## CsAlTe2 in Ama2, orthorhombic
r2SCANh results
computed smallest direct gap: 3.191 eV

## Sr4N2HCl in R-3m
evGW0@r2SCAN results
computed smallest direct gap: 2.995 eV

## BaBi2O6 in P-31m, trigonal
SCAN results
computed smallest direct gap: 1.888 eV
measured: optical gap 2.6 eV (diffuse reflectance)

## PtZr3S6Se2 in R-3m, rhombohedral, -1.6% uniaxial strain along [0001]
TASK results
computed smallest direct gap: 0.967 eV

## Au2GeSe3 in Cc, monoclinic
TASK results
computed smallest direct gap: 1.457 eV

## CB4Cl6O in R3m
DD-r2SCANH results
computed smallest direct gap: 7.630 eV

## Pb2Sn2MgS5 in R3m, rhombohedral
OFR2 results
remark: doubtful: the gap is so narrow that the bands may be crossed or inverted
computed smallest direct gap: 0.301 eV

## K2NaGeOF5 in I4mm, tetragonal
DFT-HSE06 results
computed smallest direct gap: 5.346 eV

## stannite Cu2ZnSiTe4 in I-42m, tetragonal, +2.4% biaxial strain in the (001) plane, other dimensions held
DFT-HSE06 results
computed smallest direct gap: 1.007 eV
measured: unstrained Cu2ZnSiTe4 (tetragonal, I-42m): band gap 1.47 eV

## SnSi3O8 in C2, monoclinic, +4.5% biaxial strain in the (001) plane
DFT-PBEsol results
remark: doubtful: the cells may differ in a second way, such as a distortion that only some of them made, so their differences needn't come from the stated change
computed smallest direct gap: 3.646 eV

## Ti4Co3IrP4 in P-43m, cubic, on the lattice of Ti4Co3IrAs4
mBJ results
computed smallest direct gap: 1.004 eV

## SiBr4 in I-43m
M06-2X results
computed smallest direct gap: 8.146 eV
median energy of the optical transitions: 13.20 eV

## As2Ga2S3Te3 in R3m, rhombohedral, on the lattice of Sb2Ga2S3Te3
DFT-HSE06 results
computed smallest direct gap: 0.560 eV

## SrCaSSe in R3m
B1WC results
computed smallest direct gap: 3.805 eV

## K4CdAs2 in R-3m, rhombohedral
HISS results
computed smallest direct gap: 1.488 eV
hole mass (harmonic mean over directions): 1.817 m_e

## Y2CAt2 in P-3m1, trigonal
OFR2 results
computed smallest direct gap: 0.971 eV

## Pb2Mg2SSe3 in P4mm
DFT-HSE06 results
computed smallest direct gap: 1.590 eV

## PtHgF6 in R-3, rhombohedral, +0.8% uniaxial strain along [0001]
DD-RSH-CAM results
computed smallest direct gap: 6.106 eV

## CBr3F3Ge in C2/m, monoclinic, at 2 GPa
HSE06+D3 results
computed smallest direct gap: 4.699 eV
hole mass (harmonic mean over directions): 1.647 m_e

## beta-SnS in Cmcm, -1.6% uniaxial strain along [010]
rev-vdW-DF2 results
computed smallest direct gap: 0.557 eV
measured: unstrained SnS (orthorhombic, Pnma): smallest direct gap 1.3 eV

## Bi2CuAgO4 in P-6m2, on the lattice of Y2CuAgO4
DFT (LDA) results
computed smallest direct gap: 1.411 eV

## Ga7AlSe5S3 in P3m1, at 2 GPa
TASK results
computed smallest direct gap: 2.551 eV

## Ca2AuO2Cl in R-3m, rhombohedral, +2% biaxial strain in the (0001) plane, other dimensions held
DFT-PBEsol results
computed smallest direct gap: 2.797 eV

## krypton in R-3m, rhombohedral
HSE06+D3 results
computed smallest direct gap: 8.647 eV
energy relative to the hcp structure: -0.40 meV/atom
measured: Kr (Fm-3m): band gap 11.59 eV